{"formula": "MgCd2Te3", "sg": "Cc", "xc": "r2SCAN", "calculated smallest direct gap [eV]": 1.772}
{"formula": "SnS2", "sg": "Fd-3m", "case": "at 2 GPa", "xc": "PBEsol+D3(BJ)", "calculated smallest direct gap [eV]": 0.954, "expt.": "SnS2 (P-3m1) at ambient pressure: smallest direct gap 2.88 eV (optical measurement)"}
{"formula": "C4O2Se4", "sg": "#14", "case": "(010) plane strained biaxially by -0.75%", "xc": "HSE06+D3", "calculated smallest direct gap [eV]": 3.499, "hole mass (harmonic mean over directions) [m_e]": 3.420, "energy relative to the unstrained cell [meV/atom]": 0.283, "mean in-plane stress, positive in tension [GPa]": -0.235}
{"formula": "InGaCdO4 (indium gallium cadmium oxide)", "sg": "#160", "xc": "r2SCAN", "calculated smallest direct gap [eV]": 1.230}
{"formula": "LaAuO2 (lanthanum gold oxide)", "sg": "#13", "xc": "r2SCAN", "calculated smallest direct gap [eV]": 1.462}
{"formula": "K2Au2SnTe4 (potassium gold tin telluride)", "sg": "#21", "xc": "HSE06", "calculated smallest direct gap [eV]": 0.847, "median energy of the optical transitions [eV]": 4.178}
{"formula": "CaPbAl2O5 (calcium lead aluminum oxide)", "sg": "#8", "xc": "MGGAC", "calculated smallest direct gap [eV]": 2.662}
{"formula": "LaF3 (lanthanum fluoride)", "sg": "#194", "case": "-2% [0001] uniaxial strain", "xc": "QSGW", "calculated smallest direct gap [eV]": 12.77, "median energy of the optical transitions [eV]": 18.43, "expt.": "unstrained LaF3 (P-3c1): band gap 9.7 eV"}
{"formula": "Sr2AuAsO6", "sg": "#12", "case": "under biaxial strain of +1.5% in the (010) plane, other dimensions fixed", "xc": "HSE06", "calculated smallest direct gap [eV]": 3.170, "hole mass (harmonic mean over directions) [m_e]": 3.178, "mean in-plane stress, positive in tension [GPa]": 4.177}
{"formula": "Cd3AsCl2Br", "sg": "Pm", "xc": "HSE06", "calculated smallest direct gap [eV]": 1.642}
{"formula": "Xe", "sg": "#194", "case": "at p = 4 GPa", "xc": "rVV10", "calculated smallest direct gap [eV]": 6.124, "expt.": "Xe (solid, Fm-3m) at ambient pressure: band gap 9.3 eV (55 K)"}
{"formula": "InAlP2", "sg": "P-4m2", "case": "+3% uniaxial strain along [001], other dimensions held", "xc": "r2SCAN", "calculated smallest direct gap [eV]": 1.957, "expt.": "Al0.5In0.5P (alloy, F-43m): smallest direct gap 2.61 eV (film, 6e+17 carriers per cm³, p-type cladding layer in laser structure, photoreflectance)"}
{"formula": "SnSi4O9", "sg": "#5", "case": "at p = 3 GPa", "xc": "HSE06", "calculated smallest direct gap [eV]": 4.509, "hole mass (harmonic mean over directions) [m_e]": 2.551}
{"formula": "Ge2Bi2S5", "case": "sheet", "xc": "GW (G0W0@r2SCAN)", "calculated smallest direct gap [eV]": 1.159}
{"formula": "orthorhombic In2W3O12", "case": "(001) plane strained biaxially by +1.5%", "xc": "HSE06", "calculated smallest direct gap [eV]": 6.146, "energy relative to the unstrained cell [meV/atom]": 1.962, "mean in-plane stress, positive in tension [GPa]": 1.128}
{"formula": "B3 MgTe", "xc": "HSE06", "calculated smallest direct gap [eV]": 3.258, "median energy of the optical transitions [eV]": 5.906, "expt.": "band gap 3.5 eV (quoted in the Experimental column of Table 1)"}